First-principles data

compound; symmetry; case; method; remark; mean atomic volume [A^3/atom]; experiment
monoclinic Eu₄Pt; P2/m, No. 10; -; PET-OMat-S (machine-learned potential); -; 39.6; -
orthorhombic LiGeNO; Pmmn, No. 59; -; r2SCAN; -; 8.7; -
trigonal Mg₂Hg₄Se₅Te; P3m1, No. 156; -; SG4; -; 29.0; -
tetragonal TiPdRhGa; I4̄m2, No. 119; -; AM05; -; 14.1; -
cubic Rb₂KRhF₆; Fm3̄m, No. 225; -; HSE06; -; 18.1; volume = 17.48 Å³/atom (diffraction)
rhombohedral Mo₂InC; R3m, No. 160; -; r²SCAN+SOC; -; 14.5; -
rhombohedral SrYAlGa₃; R3m, No. 160; -; r²SCAN+D3(BJ); -; 20.5; -
trigonal PtTeSe; P3m1, No. 156; -; TM; -; 22.2; -
cubic V₆PtGa; Pm3̄, No. 200; -; LDA; -; 13.0; -
cubic titanium monoselenide (TiSe); Pm3̄m, No. 221; -; SG4; -; 15.7; TiSe (P63/mmc): volume = 17.06 Å³/atom (diffraction)
Sc3InAl2N6; P3m1; -; PET-OMAD-S (machine-learned potential); -; 10.4; -
monoclinic MgV₂S₅O; Cm, No. 8; -; r2SCAN; -; 20.3; -
tetragonal CdCuOS; P4/nmm, No. 129; (100)-plane biaxial strain: +1.5%; r2SCAN; -; 16.6; -
ScPdSi; P-62m; -; r²SCAN+rVV10; -; 16.2; -
trigonal Sc₂YN₃; P3̄m1, No. 164; -; r2SCAN; -; 12.5; -
orthorhombic Ba₂Lu₂O₅; Ima2, No. 46; -; r²SCAN+D3(BJ)-ATM; -; 17.7; -
SbNO; Cc; -0.5% biaxial strain in the (001) plane; PBEsol; -; 20.1; -
chalcopyrite CuBSe2; I-42d; +0.5% biaxial strain in the (001) plane; r²SCAN+D3(BJ); -; 16.7; -
orthorhombic strontium molybdate (SrMoO₄); Cmcm, No. 63; -; r2SCAN; -; 16.6; SrMoO4 (I41/a): volume = 14.71 Å³/atom (diffraction)
rhombohedral CsAcOSe; R3m, No. 160; -; AM05; -; 30.2; -
tetragonal Ta₂Au; P4/nmm, No. 129; -; EAM (force field); doubtful: it relaxed to a cell whose proportions differ from the given one's by over 8%; 18.2; -
rhombohedral In₃Al₂N₂As₃; R3m, No. 160; -; OFR2; -; 20.4; -
rhombohedral tin monophosphide (SnP); R3̄m, No. 166; -; LDA; -; 25.6; -
orthorhombic auric oxide (Au₂O₃); Fdd2, No. 43; -; LDA; -; 12.6; volume = 12.95 Å³/atom (diffraction)
tetragonal barium indate (Ba₂In₂O₅); P4/mmm, No. 123; -; PBEsol; -; 16.2; Ba2In2O5 (Ima2): volume = 16.97 Å³/atom (diffraction)
monoclinic Hf₂N₂O; C2/m, No. 12; -; PBEsol; -; 13.3; -
YVS4; P-1; at 1 GPa; rVV10; -; 23.7; -
trigonal ordered Sn₀.₂₅Si₀.₇₅; P3̄m1, No. 164; -; MS0; -; 23.5; -
tetragonal Na₂SrSiO₄; I4̄2m, No. 121; -; optB88-vdW; -; 13.2; -
monoclinic tristrontium tungstate (Sr₃WO₆); C2/m, No. 12; -; vdW-DF; -; 15.6; -
rhombohedral LaCoH₆; R3̄m, No. 166; (0001)-plane biaxial strain: -1.5%; LDA; -; 7.7; -
SrZrSe2; P63/mmc; -; r2SCAN; -; 24.6; -